Simulation summary

[GGA-PBEsol] tetragonal GaInB₂N₄ (space group I4̄, tetragonal), at 10 GPa: cell parameter a = 4.266 Å, lattice parameter c = 7.534 Å, D_calc = 6.350 g/cm³, mean nearest-neighbour (NN) spacing = 1.690 Å, average distance from the B site to its 4 nearest neighbors = 1.586 Å
[AM05] SnGeO4 (space group Cmmm), +0.5% uniaxial strain along [100]: strain energy per atom = 0.261 meV per atom, uniaxial tensile stress (negative in compression) = 1.515 GPa
[GFN1-xTB (tight binding)] monoclinic Mo₄SSe₇ (space group Pm, monoclinic) (remark: doubtful: it relaxed to a cell whose proportions differ from the given one's by over 8%): electron effective mass m* = 1.01 m_e
[GGA-PBEsol] monoclinic Bi₄NO₄Br (space group C2/m, monoclinic): cell volume per atom = 17.9 Å³/atom
[GGA-PBEsol] cubic Rh₃Ti (space group Pm3̄m, cubic): near-Fermi-level density of states (DOS, window half-width ≈ 0.2 eV) = 0.877 states/eV per atom, average band velocity magnitude at E_F = 4.157 10⁵ m/s, unscreened plasma energy averaged over polarisation directions = 6.130 eV, ⟨ρλ⟩ (orientational average) = 6.897 10⁻¹⁶ Ω m²
[GGA-PBEsol] orthorhombic Ag₂S (space group Cmcm, orthorhombic), +1.2% biaxial strain in the (100) plane (remark: doubtful): ε(0) = 13.2 [observed: unstrained Ag2S (P21/c): static permittivity 10 (300 K)]
[HSEsol] tetragonal SnRuBa₂O₆ (space group P4/mmm, tetragonal), +1% biaxial strain in the (001) plane (remark: doubtful): total magnetic moment per atom = 0.21 μB/atom
[HSE] CdSiN2 (space group R3m): computed energy band gap = 0.56 eV
[non-SCC DFTB (tight binding)] 4H-SiC (space group P6₃mc, hexagonal), started as P63mc (form 2): cell volume per atom = 10.5 Å³/atom [observed: SiC (R3m): volume 10.33 Å³/atom (diffraction)]
[r²SCAN] GeSSe, nanosheet, -2.4% uniaxial strain in its plane, at right angles to a shortest lattice vector: strain energy per atom = 6.265 meV per atom, σ_2D (uniaxial, tensile positive) = -2.115 N/m
[GGA-PBEsol] InGa2AlP4 (space group R3m): computed energy band gap = 0.89 eV
[WC] MoZrTaSe6, sheet (remark: doubtful): spin polarization near the Fermi level = -6.24 %
[r²SCAN] TaVO5 (space group P2/m) (remark: doubtful): cell parameter a = 5.116 Å, lattice parameter c = 12.19 Å
[GGA-PBEsol] rhombohedral LiNa₃Cl₃I (space group R3m, rhombohedral): cell parameter a = 4.020 Å, lattice parameter c = 39.65 Å, D_calc = 2.776 g/cm³, mean nearest-neighbour (NN) spacing = 2.804 Å, shortest I–X distance (X in the first shell) = 3.096 Å, longest I–neighbour distance in the first coordination sphere = 3.096 Å
[r²SCAN] vacancy-ordered double perovskite Rb2SeBr6 (space group Fm-3m): cell volume per atom = 33.3 Å³/atom
[GGA-PBEsol] orthorhombic ZnCdSSe (space group Pmm2, orthorhombic), at 1.5 GPa (remark: doubtful): average high-frequency dielectric constant = 7.018, zero-frequency electronic refractive index (directional average) = 2.649
[GGA-PBE] monoclinic Ni₃PdGe₂Si₂ (space group Pm, monoclinic), +1% biaxial strain in the (001) plane: longest Ge–neighbour distance in the first coordination sphere = 2.798 Å, strain perpendicular to the (001) plane = -1.203 %
[PET-MAD-S 1.6 (machine-learned potential)] rhombohedral Nb₆TaC₇ (space group R3̄m, rhombohedral), +1% uniaxial strain along [11-20]: cell volume per atom = 11.4 Å³/atom
[PBE+D3(BJ)] 2H-NbS₂, at 8 GPa: min. optical phonon freq. at Γ (imag. as negative) = 20.73 cm⁻¹
[CHGNet 0.3.0+D3(BJ) (machine-learned potential)] trigonal Al₄Te₂SeS (space group P3m1, trigonal), +3% biaxial strain in the (0001) plane (remark: without LO-TO splitting): ω_max(Γ) = 359 cm⁻¹
[revPBE] MgHfO3 (space group C2/m): harmonic mean of the directional hole effective masses = 2.979 m_e
[GGA-PBEsol] orthorhombic LaSO (space group Cmce, orthorhombic), +0.75% uniaxial strain along [100] (remark: without LO-TO splitting): ω_max(Γ) = 502 cm⁻¹ [observed: unstrained LaSO (Cmce): highest zone-centre phonon 498 cm⁻¹ (powder, Raman)]
[GGA-PBE] smithsonite (ZnCO₃): computed direct band gap = 4.487 eV
[LDA] Ta2CrN3 (space group P-6m2), at 4 GPa: near-Fermi-level density of states (DOS, window half-width ≈ 0.2 eV) = 0.447 states/eV per atom